Relaxed structures from a DFT study of W on Zr's site in ZrSiO4 (I41/amd)

They can include metastable forms and reference structures, such as a clean host or a free molecule. Learned potentials proposed many of the starting structures, and made any amorphous part.

A periodic cell (O64Si16WZr15, charge -2), relaxed in HSE06 with forces of up to 0.11 eV/Å left:
96
Lattice="6.6226 -6.6226 5.988 6.6226 6.6226 5.988 -6.6226 -6.6226 5.988" pbc="T T T"
O -1.227 -1.665 2.677
O 1.228 -1.665 2.677
Si 0 -1.666 3.735
Zr 3.325 1.665 3.735
O 3.317 -2.871 4.164
O 3.347 -0.442 4.156
O 0 -2.887 4.799
O 0 -0.449 4.813
Zr 0.001 -4.972 5.228
Si 3.34 -1.654 5.252
O -4.514 -4.988 5.641
O 4.514 -4.987 5.641
O 4.509 1.68 5.638
O -2.09 -4.961 5.66
O 2.09 -4.962 5.661
O 2.088 1.655 5.658
O 2.085 -1.641 6.288
O 4.515 -1.659 6.35
Si -3.314 -4.97 6.729
Si 3.314 -4.97 6.729
Zr 0.001 -1.656 6.73
Si 3.309 1.663 6.727
Zr 6.622 4.935 6.721
W 6.623 -1.8 6.941
O 6.623 -3.918 7.105
O 0 -3.75 7.112
O 6.623 0.457 7.066
O 6.623 -6.281 7.178
O 0 -6.181 7.19
O 6.623 2.882 7.186
O -3.299 -6.189 7.802
O 3.3 -6.189 7.802
O -3.348 -3.761 7.805
O 3.348 -3.76 7.804
O 3.296 0.462 7.813
O 3.319 2.881 7.801
Zr -3.302 -8.283 8.236
Zr 3.303 -8.282 8.234
Si 6.623 -5.053 8.232
Si 0 -4.933 8.231
Zr 3.338 -1.653 8.208
Si 6.623 1.608 8.195
O -1.214 -8.345 8.631
O 1.215 -8.344 8.632
O -1.215 -1.656 8.642
O 1.216 -1.656 8.642
O 5.362 -1.546 8.727
O 7.884 -1.547 8.727
O 5.407 -5.009 9.312
O 7.839 -5.009 9.312
O -1.248 -4.835 9.255
O 1.248 -4.836 9.256
O 5.411 1.622 9.297
O 7.835 1.622 9.297
Si 0 -8.238 9.738
Zr 3.299 -4.958 9.721
Si 0 -1.643 9.72
Si 6.623 -1.644 9.74
Zr 3.313 1.654 9.72
Zr 9.932 1.654 9.722
O 3.277 -7.065 10.144
O 3.328 -2.868 10.149
O 9.918 -2.868 10.149
O 3.307 -9.493 10.152
O 3.281 -0.424 10.163
O 9.965 -0.423 10.163
O -0.001 -6.817 10.434
O 0 -2.85 10.809
O 6.623 -2.884 10.785
O 0 -0.418 10.785
O 6.623 -0.445 10.844
O 0 -9.404 10.86
Zr 0 -11.55 11.245
Si 3.283 -8.277 11.24
Zr 0 -4.993 11.224
Zr 6.623 -4.975 11.219
Si 3.311 -1.651 11.22
Si 9.935 -1.65 11.22
O 4.535 -4.967 11.646
O 2.114 -4.943 11.626
O 2.109 -8.283 12.339
O 4.538 -8.264 12.277
O 2.104 -1.665 12.303
O 4.531 -1.651 12.292
O 8.714 -1.651 12.291
O 11.142 -1.665 12.302
Si 3.314 -4.959 12.715
Zr 6.623 -1.658 12.736
O 6.623 -3.757 13.116
O 6.623 -6.177 13.151
O 3.327 -6.16 13.801
O 3.304 -3.742 13.789
Zr 3.285 -8.276 14.198
Si 6.623 -4.951 14.217
O 5.404 -4.924 15.285
O 7.842 -4.923 15.285

A periodic cell (O64Si16WZr15, charge +2), relaxed in DD-RSH-CAM with forces of up to 0.16 eV/Å left:
96
Lattice="6.6226 -6.6226 5.988 6.6226 6.6226 5.988 -6.6226 -6.6226 5.988" pbc="T T T"
O -1.203 -1.657 2.656
O 1.204 -1.657 2.658
Si 0 -1.657 3.742
Zr 3.309 1.652 3.741
O 3.357 -2.865 4.174
O 3.357 -0.448 4.173
O 0.001 -2.86 4.827
O 0.001 -0.453 4.826
Zr -0.001 -4.974 5.232
Si 3.393 -1.656 5.237
O -4.535 -4.955 5.666
O -2.11 -4.966 5.654
O 2.11 -4.966 5.652
O 4.535 -4.955 5.664
O 4.536 1.641 5.665
O 2.11 1.653 5.652
O 2.212 -1.657 6.34
O 4.7 -1.656 6.282
Si -3.317 -4.963 6.737
Si 3.317 -4.962 6.736
Zr -0.001 -1.655 6.716
W 6.625 -1.657 6.734
Si 3.317 1.649 6.735
Zr 6.625 4.966 6.756
O 0.001 -6.179 7.142
O 6.623 -6.067 7.131
O 6.622 2.753 7.132
O 0.001 -3.752 7.153
O 6.623 -3.58 7.19
O 6.622 0.266 7.191
O -3.313 -6.17 7.82
O 3.313 -6.169 7.819
O -3.324 -3.744 7.807
O 3.325 -3.744 7.807
O 3.325 0.431 7.806
O 3.314 2.856 7.818
Zr -3.304 -8.28 8.232
Zr 3.305 -8.28 8.24
Si 0 -4.97 8.22
Si 6.623 -4.886 8.236
Si 6.623 1.573 8.237
Zr 3.268 -1.656 8.267
O 5.475 -1.657 8.519
O 7.771 -1.657 8.52
O -1.202 -1.657 8.647
O 1.202 -1.657 8.646
O -1.201 -8.278 8.698
O 1.202 -8.278 8.697
O -1.199 -4.978 9.312
O 1.2 -4.978 9.311
O 5.414 -4.923 9.298
O 7.832 -4.923 9.299
O 5.412 1.61 9.297
O 7.833 1.61 9.298
Zr 3.315 -4.97 9.734
Si 0 -1.656 9.73
Si 6.623 -1.657 9.697
Zr 3.313 1.657 9.731
Zr 9.933 1.657 9.726
Si 0.001 -8.279 9.764
O 3.322 -2.856 10.147
O 9.924 -2.855 10.147
O 3.322 -0.457 10.148
O 9.924 -0.458 10.148
O 3.267 -9.49 10.162
O 3.267 -7.069 10.162
O -0.001 -2.858 10.813
O 6.624 -2.859 10.762
O 0 -0.455 10.813
O 6.624 -0.455 10.763
O 0 -9.428 10.94
O 0 -7.13 10.94
Zr 0.002 -11.634 11.193
Si 3.23 -8.279 11.222
Zr 6.621 -4.962 11.225
Zr 0.002 -4.924 11.194
Si 3.314 -1.657 11.24
Si 9.932 -1.657 11.24
O 4.514 -4.97 11.642
O 2.087 -4.981 11.654
O 1.923 -8.279 12.269
O 4.411 -8.28 12.327
O 2.095 -1.656 12.305
O 4.524 -1.656 12.316
O 8.723 -1.656 12.318
O 11.15 -1.656 12.307
Si 3.306 -4.973 12.724
Zr 6.621 -1.658 12.723
O 6.624 -6.184 13.143
O 6.624 -3.756 13.131
O 3.298 -6.193 13.794
O 3.309 -3.766 13.807
Si 6.623 -4.966 14.208
Zr 3.356 -8.278 14.251
O 5.424 -4.957 15.301
O 7.823 -4.957 15.3

A periodic cell (O64Si16WZr15, charge +1, net moment 1 μB), relaxed in DD-RSH-CAM with forces of up to 0.18 eV/Å left:
96
Lattice="6.6226 -6.6226 5.988 6.6226 6.6226 5.988 -6.6226 -6.6226 5.988" pbc="T T T"
O -1.204 -1.657 2.658
O 1.205 -1.657 2.659
Si 0 -1.657 3.742
Zr 3.31 1.653 3.742
O 3.329 -2.864 4.167
O 3.329 -0.449 4.166
O 0 -2.861 4.826
O 0 -0.453 4.825
Zr 0 -4.967 5.231
Si 3.355 -1.656 5.239
O -4.522 -4.969 5.662
O -2.102 -4.97 5.657
O 2.103 -4.97 5.657
O 4.523 -4.969 5.661
O 2.102 1.656 5.656
O 4.523 1.655 5.662
O 2.153 -1.657 6.327
O 4.596 -1.656 6.301
Si -3.31 -4.97 6.736
Si 3.311 -4.969 6.736
Zr -0.001 -1.654 6.732
W 6.623 -1.658 6.734
Si 3.309 1.656 6.735
Zr 6.624 4.966 6.74
O 0.001 -6.184 7.148
O 6.623 -6.126 7.144
O 6.622 2.811 7.144
O 0.001 -3.761 7.163
O 6.623 -3.685 7.171
O 6.623 0.372 7.171
O -3.309 -6.177 7.816
O 3.309 -6.177 7.815
O -3.31 -3.757 7.81
O 3.311 -3.757 7.81
O 3.311 0.444 7.81
O 3.309 2.863 7.814
Zr -3.312 -8.281 8.235
Zr 3.313 -8.28 8.241
Si 0 -4.978 8.231
Si 6.623 -4.925 8.233
Zr 3.286 -1.657 8.23
Si 6.623 1.611 8.234
O 5.47 -1.656 8.522
O 7.777 -1.656 8.522
O -1.201 -8.278 8.703
O 1.201 -8.278 8.701
O -1.206 -1.657 8.651
O 1.207 -1.657 8.651
O -1.201 -4.993 9.319
O 1.202 -4.993 9.319
O 5.415 -4.951 9.305
O 7.832 -4.951 9.306
O 5.413 1.638 9.305
O 7.832 1.638 9.305
Zr 3.316 -4.97 9.732
Si 0 -1.657 9.73
Si 6.623 -1.657 9.686
Zr 3.312 1.658 9.731
Zr 9.932 1.658 9.728
Si 0.001 -8.279 9.774
O 3.337 -2.857 10.139
O 9.909 -2.857 10.139
O 3.337 -0.456 10.139
O 9.908 -0.456 10.14
O 3.295 -9.488 10.155
O 3.294 -7.07 10.155
O 0 -2.863 10.809
O 6.624 -2.858 10.757
O 0 -0.45 10.809
O 6.624 -0.455 10.758
O 0 -9.434 10.937
O 0 -7.124 10.938
Zr 0.001 -11.616 11.229
Si 3.268 -8.279 11.226
Zr 6.621 -4.97 11.223
Zr 0.001 -4.941 11.228
Si 3.322 -1.656 11.229
Si 9.924 -1.656 11.229
O 4.52 -4.966 11.645
O 2.1 -4.967 11.65
O 2.028 -8.279 12.289
O 4.469 -8.28 12.315
O 2.104 -1.656 12.295
O 4.529 -1.656 12.311
O 8.718 -1.656 12.312
O 11.141 -1.656 12.296
Si 3.313 -4.966 12.724
Zr 6.622 -1.658 12.723
O 6.624 -3.75 13.137
O 6.623 -6.175 13.152
O 3.311 -6.179 13.798
O 3.313 -3.759 13.803
Zr 3.338 -8.278 14.217
Si 6.623 -4.958 14.219
O 5.422 -4.942 15.309
O 7.823 -4.942 15.308

A periodic cell (O64Si16WZr15, net moment 2 μB), relaxed in DD-RSH-CAM with forces of up to 0.10 eV/Å left:
96
Lattice="6.6226 -6.6226 5.988 6.6226 6.6226 5.988 -6.6226 -6.6226 5.988" pbc="T T T"
O -1.206 -1.671 2.671
O 1.22 -1.668 2.671
Si 0.007 -1.674 3.739
Zr 3.331 1.649 3.744
O 3.342 -2.876 4.178
O 3.363 -0.462 4.172
O 0.008 -2.882 4.811
O 0.005 -0.474 4.831
Zr 0.007 -4.98 5.232
Si 3.378 -1.667 5.255
O -4.515 -4.987 5.66
O -2.098 -4.973 5.658
O 2.111 -4.977 5.659
O 4.529 -4.985 5.661
O 2.105 1.641 5.666
O 4.517 1.662 5.651
O 2.154 -1.66 6.323
O 4.586 -1.671 6.345
Si -3.307 -4.977 6.737
Si 3.32 -4.978 6.737
Zr 0.008 -1.668 6.723
Si 3.319 1.648 6.736
Zr 6.629 4.931 6.734
W 6.629 -1.782 6.893
O 0.008 -3.756 7.121
O 6.629 0.383 7.117
O 0.005 -6.178 7.176
O 6.629 -6.21 7.154
O 6.631 -3.821 7.154
O 6.631 2.825 7.165
O -3.295 -6.185 7.815
O 3.311 -6.185 7.816
O -3.33 -3.763 7.806
O 3.34 -3.763 7.805
O 3.315 0.439 7.814
O 3.32 2.854 7.818
Zr -3.295 -8.291 8.241
Zr 3.309 -8.291 8.238
Si 6.629 -5.02 8.245
Si 0.007 -4.943 8.226
Zr 3.303 -1.664 8.231
Si 6.63 1.586 8.207
O -1.197 -8.335 8.647
O 1.211 -8.331 8.648
O -1.199 -1.666 8.645
O 1.213 -1.664 8.646
O 5.448 -1.68 8.642
O 7.811 -1.677 8.642
O 5.42 -5.001 9.316
O 7.839 -5.004 9.315
O -1.22 -4.877 9.274
O 1.233 -4.881 9.275
O 5.425 1.607 9.3
O 7.834 1.605 9.3
Si 0.006 -8.221 9.738
Zr 3.305 -4.974 9.731
Si 0.007 -1.654 9.729
Zr 3.325 1.648 9.73
Zr 9.934 1.648 9.732
Si 6.629 -1.675 9.76
O 3.335 -2.865 10.143
O 9.921 -2.866 10.144
O 3.322 -0.458 10.147
O 9.939 -0.458 10.147
O 3.292 -9.498 10.165
O 3.277 -7.084 10.161
O 0.003 -6.874 10.559
O 6.631 -2.889 10.809
O 0.008 -2.848 10.817
O 6.627 -0.467 10.818
O 0.006 -0.436 10.793
O 0.008 -9.346 10.925
Zr 0.006 -11.594 11.23
Si 3.259 -8.29 11.243
Zr 0.006 -4.984 11.212
Zr 6.631 -4.989 11.232
Si 3.321 -1.664 11.229
Si 9.938 -1.664 11.229
O 2.12 -4.963 11.639
O 4.532 -4.978 11.653
O 2.05 -8.291 12.333
O 4.483 -8.287 12.312
O 2.112 -1.667 12.302
O 4.529 -1.665 12.305
O 8.729 -1.662 12.304
O 11.147 -1.668 12.301
Si 3.318 -4.975 12.723
Zr 6.63 -1.671 12.748
O 6.631 -3.778 13.133
O 6.628 -6.189 13.164
O 3.324 -6.184 13.801
O 3.314 -3.77 13.806
Zr 3.333 -8.287 14.221
Si 6.63 -4.967 14.227
O 5.426 -4.94 15.31
O 7.833 -4.942 15.311

A periodic cell (O64Si16WZr15, charge -2), relaxed in DD-RSH-CAM with forces of up to 0.21 eV/Å left:
96
Lattice="6.6226 -6.6226 5.988 6.6226 6.6226 5.988 -6.6226 -6.6226 5.988" pbc="T T T"
O -1.22 -1.67 2.679
O 1.221 -1.67 2.68
Si 0 -1.668 3.735
Zr 3.326 1.665 3.73
O 3.312 -2.863 4.162
O 3.335 -0.449 4.155
O 0.001 -2.879 4.8
O 0 -0.456 4.811
Zr -0.001 -4.972 5.231
Si 3.328 -1.654 5.248
O -4.508 -4.983 5.641
O 4.508 -4.983 5.64
O 4.501 1.679 5.637
O -2.099 -4.961 5.661
O 2.099 -4.961 5.66
O 2.097 1.656 5.66
O 2.079 -1.643 6.283
O 4.485 -1.658 6.353
Si -3.315 -4.967 6.728
Si 3.315 -4.967 6.728
Zr -0.001 -1.657 6.736
Si 3.31 1.662 6.728
Zr 6.623 4.935 6.713
W 6.623 -1.816 6.937
O 6.623 -3.947 7.106
O 0.001 -3.754 7.114
O 6.623 0.486 7.067
O 6.623 -6.298 7.194
O 0 -6.168 7.182
O 6.623 2.893 7.193
O -3.305 -6.18 7.799
O 3.305 -6.18 7.799
O -3.34 -3.765 7.805
O 3.34 -3.765 7.805
O 3.296 0.468 7.813
O 3.32 2.873 7.8
Zr -3.298 -8.281 8.234
Zr 3.298 -8.281 8.235
Si 6.623 -5.066 8.234
Si 0 -4.933 8.23
Zr 3.35 -1.652 8.208
Si 6.623 1.622 8.197
O -1.21 -8.333 8.621
O 1.21 -8.333 8.621
O -1.211 -1.652 8.645
O 1.212 -1.652 8.644
O 5.364 -1.57 8.748
O 7.882 -1.57 8.749
O 5.416 -5.015 9.315
O 7.829 -5.015 9.316
O -1.241 -4.841 9.253
O 1.241 -4.841 9.253
O 5.42 1.63 9.299
O 7.826 1.63 9.299
Si 0 -8.231 9.724
Zr 3.297 -4.957 9.721
Si 0 -1.641 9.721
Si 6.623 -1.645 9.748
Zr 3.312 1.656 9.722
Zr 9.934 1.656 9.72
O 3.288 -7.072 10.144
O 3.311 -9.486 10.15
O 3.319 -2.861 10.151
O 9.927 -2.861 10.151
O 3.28 -0.428 10.165
O 9.966 -0.429 10.165
O 0 -6.818 10.421
O 0 -9.401 10.829
O 6.623 -2.874 10.8
O 0 -2.845 10.804
O 0 -0.419 10.782
O 6.623 -0.453 10.852
Zr 0.001 -11.533 11.247
Si 3.295 -8.276 11.237
Zr 0.001 -5.007 11.227
Zr 6.623 -4.97 11.221
Si 3.309 -1.65 11.219
Si 9.937 -1.65 11.22
O 4.527 -4.966 11.649
O 2.122 -4.944 11.626
O 2.137 -8.28 12.34
O 4.545 -8.266 12.271
O 2.111 -1.664 12.304
O 4.522 -1.65 12.289
O 8.724 -1.65 12.289
O 11.135 -1.664 12.305
Si 3.313 -4.961 12.716
Zr 6.622 -1.657 12.742
O 6.623 -6.169 13.148
O 6.623 -3.764 13.12
O 3.327 -6.156 13.801
O 3.303 -3.749 13.788
Zr 3.274 -8.275 14.193
Si 6.623 -4.951 14.216
O 5.411 -4.931 15.282
O 7.836 -4.931 15.282

A periodic cell (O64Si16WZr15, charge -2, net moment 2 μB), relaxed in DD-RSH-CAM with forces of up to 0.16 eV/Å left:
96
Lattice="6.6226 -6.6226 5.988 6.6226 6.6226 5.988 -6.6226 -6.6226 5.988" pbc="T T T"
O -1.218 -1.651 2.664
O 1.202 -1.65 2.658
Si -0.005 -1.653 3.73
Zr 3.316 1.676 3.717
O 3.309 -2.863 4.149
O 3.313 -0.444 4.148
O -0.004 -2.868 4.794
O -0.004 -0.44 4.796
Zr 0.001 -4.954 5.237
Si 3.319 -1.653 5.232
O -4.512 -4.986 5.63
O -2.103 -4.973 5.647
O 4.524 -4.96 5.65
O 4.526 1.653 5.65
O 2.099 -4.962 5.661
O 2.098 1.655 5.661
O 2.078 -1.653 6.283
O 4.496 -1.652 6.321
Si -3.317 -4.999 6.722
Si 3.318 -4.963 6.721
Zr -0.024 -1.65 6.731
Si 3.318 1.657 6.719
Zr 6.627 4.972 6.717
O 0.006 -3.755 7.124
O 6.65 -3.769 7.147
W 6.698 -1.654 7.081
O 6.649 0.467 7.145
O 0 -6.164 7.172
O 6.623 -6.182 7.166
O 6.623 2.881 7.169
O -3.312 -6.222 7.779
O 3.314 -6.172 7.794
O -3.328 -3.841 7.819
O 3.318 -3.761 7.801
O 3.317 0.456 7.801
O 3.318 2.867 7.792
Zr -3.309 -8.276 8.23
Zr 3.3 -8.276 8.224
Si 6.629 -4.965 8.226
Si 0.002 -4.944 8.225
Zr 3.313 -1.652 8.191
Si 6.629 1.663 8.227
O -1.212 -8.283 8.614
O 1.207 -8.284 8.618
O -1.116 -1.658 8.62
O 1.262 -1.655 8.655
O 5.352 -1.654 8.757
O 7.807 -1.649 8.802
O 5.415 -4.955 9.301
O 7.823 -4.969 9.32
O -1.214 -4.909 9.282
O 1.226 -4.905 9.273
O 5.414 1.644 9.301
O 7.824 1.657 9.32
Si -0.005 -8.278 9.719
Zr 3.31 -4.957 9.718
Si 0.042 -1.651 9.724
Zr 9.94 1.642 9.702
Zr 3.309 1.651 9.714
Si 6.575 -1.653 9.82
O 3.298 -9.487 10.123
O 3.295 -7.065 10.121
O 3.305 -2.869 10.149
O 3.304 -0.437 10.149
O 9.954 -2.887 10.197
O 9.956 -0.418 10.196
O -0.013 -9.582 10.631
O -0.008 -6.958 10.61
O 0.018 -2.857 10.808
O 0.017 -0.442 10.803
O 6.589 -2.87 10.868
O 6.586 -0.437 10.871
Zr 0.001 -11.527 11.207
Si 3.281 -8.275 11.21
Zr 0.001 -5.017 11.206
Zr 6.624 -4.976 11.227
Si 3.306 -1.653 11.213
Si 9.94 -1.652 11.227
O 4.52 -4.956 11.635
O 2.108 -4.944 11.619
O 4.541 -8.276 12.223
O 2.08 -8.274 12.264
O 2.098 -1.651 12.286
O 4.514 -1.653 12.284
O 8.723 -1.651 12.298
O 11.143 -1.652 12.313
Si 3.306 -4.93 12.709
Zr 6.611 -1.656 12.763
O 6.629 -6.176 13.12
O 6.621 -3.771 13.152
O 3.298 -6.087 13.807
O 3.306 -3.706 13.765
Zr 3.323 -8.275 14.201
Si 6.624 -4.984 14.214
O 5.41 -5.007 15.272
O 7.847 -5.01 15.264

A periodic cell (O64Si16WZr15, charge -1, net moment 3 μB), relaxed in HSE06 with forces of up to 0.11 eV/Å left:
96
Lattice="6.6226 -6.6226 5.988 6.6226 6.6226 5.988 -6.6226 -6.6226 5.988" pbc="T T T"
O -1.223 -1.652 2.661
O 1.221 -1.652 2.66
Si -0.001 -1.653 3.724
Zr 3.318 1.658 3.733
O 3.332 -2.868 4.154
O 3.332 -0.438 4.153
O -0.002 -2.868 4.8
O -0.002 -0.438 4.801
Zr 0 -4.955 5.236
Si 3.356 -1.653 5.24
O -4.522 -4.971 5.642
O 4.524 -4.968 5.644
O 4.524 1.662 5.644
O -2.094 -4.959 5.656
O 2.096 -4.961 5.655
O 2.096 1.655 5.655
O 2.102 -1.652 6.288
O 4.542 -1.652 6.336
Si -3.316 -4.962 6.725
Si 3.317 -4.963 6.726
Zr 0.001 -1.654 6.709
Si 3.317 1.657 6.726
Zr 6.622 4.97 6.718
O 6.633 -3.761 7.139
O 0.001 -3.738 7.13
W 6.638 -1.653 7.072
O 6.633 0.456 7.138
O 0.001 -6.165 7.159
O 6.621 -6.192 7.163
O 6.621 2.886 7.164
O -3.315 -6.178 7.801
O 3.316 -6.179 7.802
O -3.324 -3.747 7.802
O 3.32 -3.749 7.802
O 3.319 0.444 7.803
O 3.317 2.874 7.802
Zr -3.303 -8.276 8.227
Zr 3.302 -8.275 8.229
Si 6.625 -4.966 8.222
Si 0 -4.942 8.224
Zr 3.303 -1.653 8.211
Si 6.625 1.659 8.222
O -1.219 -8.276 8.614
O 1.217 -8.277 8.616
O -1.211 -1.653 8.635
O 1.213 -1.653 8.633
O 5.363 -1.653 8.762
O 7.882 -1.652 8.767
O 5.409 -4.955 9.306
O 7.838 -4.96 9.31
O -1.231 -4.901 9.274
O 1.23 -4.904 9.276
O 5.409 1.65 9.306
O 7.837 1.655 9.31
Si -0.002 -8.275 9.72
Zr 3.306 -4.963 9.72
Si 0.002 -1.653 9.724
Zr 3.305 1.658 9.721
Zr 9.941 1.66 9.722
Si 6.619 -1.653 9.8
O 3.292 -9.49 10.143
O 3.291 -7.06 10.143
O 3.295 -2.872 10.147
O 9.953 -2.872 10.147
O 3.295 -0.433 10.146
O 9.954 -0.434 10.146
O -0.005 -9.591 10.623
O -0.005 -6.956 10.619
O 0.001 -2.868 10.799
O 6.62 -2.877 10.846
O 0.001 -0.437 10.797
O 6.62 -0.428 10.846
Zr 0.001 -11.537 11.205
Si 3.267 -8.275 11.229
Zr 0.001 -5.013 11.205
Zr 6.623 -4.974 11.223
Si 3.305 -1.653 11.216
Si 9.941 -1.653 11.217
O 2.101 -4.958 11.63
O 4.528 -4.97 11.644
O 2.075 -8.274 12.32
O 4.516 -8.275 12.281
O 2.097 -1.652 12.3
O 4.524 -1.652 12.287
O 8.72 -1.652 12.287
O 11.148 -1.652 12.301
Si 3.306 -4.967 12.714
Zr 6.622 -1.653 12.757
O 6.624 -6.191 13.119
O 6.623 -3.764 13.144
O 3.299 -6.181 13.791
O 3.306 -3.75 13.789
Zr 3.325 -8.275 14.205
Si 6.623 -4.985 14.211
O 5.392 -5.024 15.262
O 7.853 -5.021 15.263

A periodic cell (O64Si16WZr15, charge -2, net moment 2 μB), relaxed in HSE06 with forces of up to 0.14 eV/Å left:
96
Lattice="6.6226 -6.6226 5.988 6.6226 6.6226 5.988 -6.6226 -6.6226 5.988" pbc="T T T"
O -1.227 -1.652 2.663
O 1.211 -1.652 2.659
Si -0.006 -1.653 3.729
Zr 3.318 1.674 3.717
O 3.318 -2.871 4.154
O 3.32 -0.435 4.152
O -0.003 -2.873 4.795
O -0.003 -0.433 4.797
Zr 0 -4.954 5.234
Si 3.337 -1.652 5.237
O -4.519 -4.985 5.632
O -2.095 -4.967 5.649
O 4.53 -4.962 5.648
O 4.53 1.655 5.648
O 2.092 -4.961 5.658
O 2.092 1.654 5.658
O 2.084 -1.653 6.284
O 4.525 -1.652 6.325
Si -3.317 -4.988 6.724
Si 3.318 -4.964 6.72
Zr -0.02 -1.652 6.728
Si 3.318 1.658 6.72
Zr 6.623 4.969 6.719
O 6.65 -3.765 7.137
O 0.009 -3.747 7.124
W 6.684 -1.653 7.076
O 6.649 0.459 7.135
O 0 -6.168 7.167
O 6.622 -6.192 7.164
O 6.622 2.886 7.167
O -3.314 -6.219 7.782
O 3.316 -6.18 7.796
O -3.33 -3.817 7.82
O 3.319 -3.755 7.802
O 3.318 0.449 7.801
O 3.317 2.875 7.794
Zr -3.309 -8.277 8.233
Zr 3.301 -8.277 8.229
Si 6.629 -4.965 8.221
Si 0.002 -4.942 8.225
Zr 3.313 -1.652 8.197
Si 6.629 1.657 8.221
O -1.218 -8.278 8.619
O 1.216 -8.279 8.623
O -1.141 -1.656 8.618
O 1.258 -1.654 8.654
O 5.342 -1.653 8.757
O 7.832 -1.65 8.795
O 5.408 -4.951 9.298
O 7.831 -4.969 9.318
O -1.222 -4.906 9.28
O 1.233 -4.903 9.273
O 5.407 1.645 9.298
O 7.831 1.662 9.318
Si -0.003 -8.275 9.725
Zr 3.309 -4.96 9.72
Si 0.03 -1.653 9.723
Zr 9.941 1.644 9.702
Zr 3.308 1.655 9.717
Si 6.584 -1.652 9.808
O 3.294 -9.493 10.128
O 3.293 -7.058 10.127
O 3.304 -2.875 10.151
O 9.954 -2.89 10.188
O 3.304 -0.43 10.151
O 9.956 -0.415 10.188
O -0.011 -9.589 10.629
O -0.01 -6.954 10.619
O 0.012 -2.867 10.806
O 0.011 -0.438 10.804
O 6.591 -2.877 10.86
O 6.589 -0.429 10.862
Zr 0.003 -11.538 11.206
Si 3.272 -8.275 11.217
Zr 0.002 -5.011 11.208
Zr 6.623 -4.975 11.225
Si 3.305 -1.653 11.215
Si 9.939 -1.653 11.225
O 4.528 -4.962 11.637
O 2.103 -4.945 11.62
O 4.536 -8.275 12.236
O 2.063 -8.275 12.273
O 2.091 -1.651 12.29
O 4.523 -1.652 12.287
O 8.715 -1.651 12.297
O 11.147 -1.652 12.313
Si 3.306 -4.94 12.711
Zr 6.614 -1.654 12.76
O 6.631 -6.183 13.116
O 6.622 -3.762 13.151
O 3.295 -6.112 13.807
O 3.306 -3.709 13.768
Zr 3.317 -8.275 14.204
Si 6.625 -4.985 14.213
O 5.401 -5.016 15.269
O 7.855 -5.019 15.262

A periodic cell (O64Si16WZr15, charge -1, net moment 1 μB), relaxed in DD-RSH-CAM:
96
Lattice="6.6226 -6.6226 5.988 6.6226 6.6226 5.988 -6.6226 -6.6226 5.988" pbc="T T T"
O -1.218 -1.662 2.675
O 1.218 -1.662 2.675
Si 0 -1.665 3.734
Zr 3.328 1.664 3.735
O 3.331 -2.865 4.171
O 3.355 -0.451 4.164
O 0 -2.873 4.805
O 0 -0.46 4.82
Zr 0 -4.969 5.228
Si 3.358 -1.656 5.253
O -4.515 -4.982 5.647
O 4.516 -4.982 5.647
O 4.505 1.676 5.641
O -2.103 -4.962 5.656
O 2.103 -4.962 5.656
O 2.096 1.656 5.659
O 2.121 -1.648 6.305
O 4.541 -1.664 6.354
Si -3.315 -4.967 6.73
Si 3.315 -4.967 6.73
Zr 0 -1.656 6.723
Si 3.31 1.661 6.727
Zr 6.623 4.938 6.723
W 6.627 -1.806 6.929
O 6.622 -3.888 7.112
O 0 -3.746 7.11
O 6.622 0.449 7.076
O 6.623 -6.252 7.169
O 0 -6.162 7.18
O 6.623 2.869 7.178
O -3.302 -6.176 7.807
O 3.303 -6.175 7.807
O -3.342 -3.756 7.8
O 3.342 -3.757 7.8
O 3.302 0.458 7.808
O 3.317 2.868 7.806
Zr -3.299 -8.282 8.234
Zr 3.3 -8.281 8.234
Si 6.623 -5.041 8.233
Si 0 -4.926 8.226
Zr 3.321 -1.65 8.222
Si 6.623 1.61 8.197
O -1.208 -8.333 8.621
O 1.208 -8.333 8.62
O -1.206 -1.654 8.639
O 1.207 -1.654 8.639
O 5.398 -1.616 8.71
O 7.851 -1.614 8.713
O 5.414 -5.001 9.309
O 7.831 -5.001 9.309
O -1.237 -4.836 9.256
O 1.238 -4.836 9.255
O 5.418 1.62 9.295
O 7.828 1.62 9.296
Si 0 -8.221 9.72
Zr 3.295 -4.959 9.724
Si 0 -1.643 9.722
Zr 3.316 1.657 9.722
Zr 9.93 1.657 9.722
Si 6.623 -1.648 9.762
O 3.321 -2.857 10.143
O 9.926 -2.857 10.144
O 3.292 -9.488 10.159
O 3.267 -7.073 10.152
O 3.293 -0.439 10.152
O 9.953 -0.438 10.152
O 0.001 -6.815 10.429
O 6.623 -2.876 10.805
O 0 -2.838 10.811
O 6.623 -0.45 10.845
O 0 -0.423 10.782
O 0.001 -9.371 10.855
Zr 0 -11.558 11.222
Si 3.265 -8.279 11.24
Zr 0 -4.993 11.212
Zr 6.623 -4.973 11.222
Si 3.309 -1.651 11.221
Si 9.937 -1.651 11.222
O 4.527 -4.966 11.647
O 2.118 -4.947 11.629
O 2.081 -8.287 12.341
O 4.501 -8.271 12.293
O 2.106 -1.66 12.3
O 11.14 -1.66 12.301
O 4.52 -1.65 12.292
O 8.726 -1.65 12.292
Si 3.313 -4.961 12.715
Zr 6.622 -1.658 12.741
O 6.623 -3.768 13.121
O 6.623 -6.176 13.152
O 3.321 -6.165 13.795
O 3.306 -3.755 13.795
Zr 3.303 -8.272 14.21
Si 6.623 -4.956 14.216
O 5.415 -4.934 15.291
O 7.831 -4.934 15.291
